First-principles data

MoSi2-type Ni2Ta was studied in GGA-PBEsol, where its V/N equals 13 A^3/atom. Experiment gives Ni2Ta (I4/mmm) a volume of 13.11 Å³/atom (diffraction).
Within GGA-PBE, NiPdPtCo [Cmmm] (+1.5% strain along [001], no Poisson relaxation) is found to have a magnetic moment per atom of 0.8 μ_B/atom.
L12 FeNi3 was studied in revPBE, where its magnetic moment per atom equals 1.2 μ_B/atom. Measurements on it find a saturation moment per atom of 1.2 μB (Cu3Au type, 0 K, ordered state).
Ni3PtGe2Si2 [Pm] ((001) biaxial strain, ε = +1.5%) was studied in r²SCAN, where its N(E) within ~0.2 eV of EF equals 0.276 states/eV per atom.